Calculated properties

PBE run on Ga3CoPr (C2/m) finished: a-axis lattice constant = 11.22 Å, cell length b = 4.251 Å, lattice parameter c = 8.576 Å, β (conventional cell) = 113.8 degrees
PBE+D3(BJ) run on Bi2Pd (I4/mmm), -1.2% uniaxial strain along [110] finished: a-axis lattice constant = 3.362 Å, lattice parameter c = 12.74 Å, calculated density = 12.10 g/cm³, average distance from each atom to its closest neighbor = 2.950 Å, minimum distance from Bi to its nearest neighbors = 2.950 Å, largest Bi–ligand distance in the first coordination shell = 2.982 Å [measured: unstrained Bi2Pd (tetragonal beta phase, I4/mmm): a = 3.369, c = 12.98 Å (single crystal, X-ray diffraction); unstrained Bi2Pd (β, I4/mmm): density 11.87 g/cm³ (X-ray density)]
PBE run on NbTa5C6 (Pmmm), +1.5% biaxial strain in the (001) plane finished: a-axis lattice constant = 3.210 Å, cell length b = 4.550 Å, lattice parameter c = 9.431 Å, calculated density = 12.90 g/cm³, average distance from each atom to its closest neighbor = 2.243 Å, minimum distance from C to its nearest neighbors = 2.236 Å
PBEsol run on zinc dichloride (Pna21), -2.4% uniaxial strain along [010] finished: a-axis lattice constant = 6.427 Å, cell length b = 7.625 Å, lattice parameter c = 6.118 Å, calculated density = 3.019 g/cm³, average distance from each atom to its closest neighbor = 2.264 Å, minimum distance from Zn to its nearest neighbors = 2.263 Å [measured: ZnCl2 (Pna21): a = 6.443, b = 7.693, c = 6.125 Å (X-ray diffraction, on the paper's own axes); unstrained ZnCl2 (δ, Pna21): density 2.98 g/cm³ (calculated from lattice parameters)]
PBEsol run on Zn5MgO6 (P3m1), -2% biaxial strain in the (0001) plane finished: a-axis lattice constant = 3.182 Å, lattice parameter c = 15.91 Å, calculated density = 5.325 g/cm³, average distance from each atom to its closest neighbor = 1.960 Å, minimum distance from Mg to its nearest neighbors = 1.944 Å, largest Mg–ligand distance in the first coordination shell = 1.970 Å
PBEsol run on cubic antiperovskite AlLa3N finished: a-axis lattice constant = 5.027 Å, calculated density = 5.981 g/cm³, average distance from each atom to its closest neighbor = 2.722 Å [measured: a = 5.09 Å (X-ray diffraction)]
PBE+U run on V3K3C2O12 (P31m) finished: a-axis lattice constant = 8.737 Å, lattice parameter c = 3.799 Å
PBE+D3(BJ) run on WMoSe4 (P-6m2), -1.2% biaxial strain in the (0001) plane finished: a-axis lattice constant = 3.240 Å, lattice parameter c = 12.82 Å, calculated density = 8.486 g/cm³, average distance from each atom to its closest neighbor = 2.525 Å, minimum distance from Se to its nearest neighbors = 2.520 Å, largest Se–ligand distance in the first coordination shell = 2.529 Å
r2SCAN run on Ta3Si (P42/n), -0.8% uniaxial strain along [001] finished: a-axis lattice constant = 10.19 Å, lattice parameter c = 5.150 Å, calculated density = 14.17 g/cm³, average distance from each atom to its closest neighbor = 2.573 Å, minimum distance from Ta to its nearest neighbors = 2.564 Å, largest Ta–ligand distance in the first coordination shell = 3.208 Å [measured: unstrained Ta3Si (PTi3 type, P42/n): a = 10.193, c = 5.175 Å, density 14.11 g/cm³]
PBEsol run on In2TeS (R-3m) finished: a-axis lattice constant = 4.168 Å, lattice parameter c = 20.05 Å, calculated density = 6.430 g/cm³, average distance from each atom to its closest neighbor = 2.882 Å, minimum distance from In to its nearest neighbors = 2.830 Å, largest In–ligand distance in the first coordination shell = 3.036 Å
PBEsol run on ε-elemental iron, +1% biaxial strain in the (0001) plane finished: a-axis lattice constant = 2.451 Å, lattice parameter c = 3.820 Å, calculated density = 9.330 g/cm³, average distance from each atom to its closest neighbor = 2.377 Å, minimum distance from Fe to its nearest neighbors = 2.377 Å, largest Fe–ligand distance in the first coordination shell = 2.451 Å [measured: unstrained Fe (α (bcc), Im-3m): density 7.86 g/cm³]
PBEsol run on Ga5P2As2Sb (I-4m2), +1.2% biaxial strain in the (001) plane finished: a-axis lattice constant = 4.056 Å, lattice parameter c = 27.92 Å, calculated density = 4.933 g/cm³, average distance from each atom to its closest neighbor = 2.445 Å, minimum distance from As to its nearest neighbors = 2.461 Å, largest As–ligand distance in the first coordination shell = 2.462 Å